Task: estimate the r2SCAN meta-GGA result for Ti10Ge3Si3 (Amm2).
Answer: electronic density of states near the Fermi level (within about 0.4 eV) 0.651 states/eV per atom

Task: estimate the rev-vdW-DF2 result for a (11-20) slab of hexagonal V4SnC2Se (P-6m2, no. 187) (6.2 Å film).
Answer: electronic density of states near the Fermi level (within about 0.2 eV) 0.822 states/eV per atom

Task: estimate the HSE06 hybrid DFT result for a (110) slab of tetragonal WTiO4 (I41md, no. 109) (4.7 Å film).
Answer: calculated Eg 0.00 eV

Q: What does DFT (PBEsol) give for rhombohedral ordered InTe0.4Se0.4S0.2 (R3m, no. 160)?
A: The elastic stiffness constant C33 is 58.98 GPa, the elastic stiffness constant C44 is 19.56 GPa, the Poisson's ratio from the Hill-averaged bulk and shear moduli is 0.344, the isotropic aggregate VP is 3.309 km s⁻¹, the transverse acoustic velocity vT in polycrystalline form is 1.613 km s⁻¹ and the Debye temperature from elastic wave velocities is 182.5 K.

Task: estimate the DFT (PBEsol) result for a (110) slab of tetragonal Y5Pd4In (P4/mmm, no. 123) (9.9 Å film).
Answer: surface energy per unit area 1.13 J/m²

Q: What does r2SCAN meta-GGA give for monoclinic Fe3Ni7 (C2/m, no. 12)?
A: The net spin moment is 1.41 Bohr magnetons per atom.
Measurements on Fe0.3Ni0.7 (alloy, Fm-3m) find a saturation moment per atom of 1.26 μB (magnetisation).

Q: What does DFT (PBEsol) give for a (11-20) slab of hexagonal ordered ScTe0.5Se0.5 (P-6m2, no. 187) (9.7 Å film)?
A: The work function is 3.37 eV.

Task: estimate the DSH result for monoclinic SrIn2O4 (P21/m, no. 11).
Answer: median energy of optical transitions 11.35 eV